Formula	Symmetry	System	Theory	Remark	Theoretical electronic band gap [eV]	measured
NaBiS2	R-3m	+1.6% biaxial strain in the (0001) plane	HSE06@PBE	-	1.99	NaBiS2 (alloy, Fm-3m): band gap 1.4 eV (nanostructure, optical absorption)
germanium-II	-	-	SCAN	-	0.00	-
LiAg7	Fm-3m	+0.8% uniaxial strain along [110]	DFT-LDA	-	0.00	-
ordered Sn0.75Si0.25O2	R-3	+0.8% biaxial strain in the (0001) plane	HSE06@PBE	-	2.81	-
Cu2AlGaO4	P-3m1	-	mBJ	-	1.73	CuAl0.5Ga0.5O2 (alloy, R-3m): band gap 2.84 eV (optical absorption)
CuPt-ordered GaP0.5As0.5	-	-	PBE0@PBE	-	2.47	GaP0.5As0.5 (alloy, F-43m): band gap 2.0 eV (300 K)
Cs2Pb2Cl3Br3	P-4m2	at 4 GPa	PBE+D3	-	1.17	CsPbBr1.5Cl1.5 (alloy, Pnma) at ambient pressure: band gap 2.6 eV (diffuse reflectance)
2H-SnS2	P-3m1	-2.4% uniaxial strain along [1-100]	HSE06@PBE	-	1.97	unstrained SnS2 (P-3m1): band gap 2.17 eV
palmierite-type Ba3Nb2O8	-	-	rSCAN	-	5.31	-
NiMn	P4/mmm	-	BLYP	-	0.00	NiMn (L1_0, P4/mmm): band gap 0 eV (a metal, no gap)
ordered WSe1.5Te0.5	P-3m1	-	HSE06@PBE	-	1.09	-
CrPbO4	Cmmm	-	DFT (PBEsol)	-	0.00	CrPbO4 (monazite, monoclinic P21/n, P21/c): band gap 2.3 eV (optical absorption)
tetragonal PbTiO3	P4mm	+0.75% uniaxial strain along [110]	GW (G0W0 from LDA)	-	3.55	-
thorium monosilicide	P63/mmc	started as NiAs type	DFT (PBEsol)	-	0.00	-
cubic antiperovskite Ca3SbN	-	-	HSE06@PBE	-	1.33	-
ordered Sn0.1Si0.4Ge0.5	I-4	-	HSE06@PBE	-	1.08	-
novgorodovaite (CaCH2O3Cl)	-	-1.5% biaxial strain in the (001) plane	PBE+D3(BJ)	-	3.54	-
Sr2ZrRuO6	C2/m	+2% uniaxial strain along [100]	DFT (PBE)	-	0.00	-
AuCuSn2	P3m1	-1% uniaxial strain along [0001]	r2SCAN meta-GGA	-	0.00	-
gallium telluride	-	free-standing 2D crystal, +4% uniaxial strain in its plane, at right angles to a shortest lattice vector, other dimensions held	HSE06@PBE	-	2.27	-
ordered Cd0.25Zn0.75Te	P3m1	-	DFT (PBE)	-	0.77	-
M'-yttrium tantalate	-	-	DFT-LDA	-	3.92	optical gap 5.1 eV (at an unstated temperature, from absorption and luminescence, on a powder)
1T-SnSSe	-	-0.75% biaxial strain in the (0001) plane	HSE06@PBE	-	1.41	SnSSe (alloy, P-3m1): band gap 1.59 eV (nanostructure, diffuse reflectance)
ordered Hf0.5Zr0.5Se2	-	free-standing 2D crystal, -2.4% uniaxial strain in its plane, at right angles to a shortest lattice vector	HSEsol	-	0.74	-
Zn3WN4	Pmn21	-3.6% biaxial strain in the (100) plane, other dimensions held	PBE0@PBE	-	4.89	unstrained Zn3WN4 (Pmn21): band gap 4.0 eV (powder, diffuse reflectance)
CoAgNi	P3m1	-0.75% uniaxial strain along [0001]	DFT (PBEsol)	doubtful	0.00	-
CoNiGeSi	Pm	-	DFT (PBEsol)	-	0.00	-
cubic CsO4Cl	F-43m	+2.4% biaxial strain in the (001) plane, other dimensions held	PBE0@PBE	-	7.85	-
mercury(I) tellurite	Pma2	at 1.5 GPa	HSE06@PBE	-	2.62	-
chromium trisulfide	Ama2	-	PBE+D3(BJ)	-	0.20	-
GeSb2Se2Te2	-	free-standing 2D crystal	HSE06 hybrid DFT	doubtful: the step to a band edge, which was taken from another method's bands, may not hold here	0.42	-
HfPtSe4	P2/m	+1.6% biaxial strain in the (100) plane, other dimensions held	DFT (PBEsol)	doubtful: the gap is so narrow that the bands may be crossed or inverted	0.04	-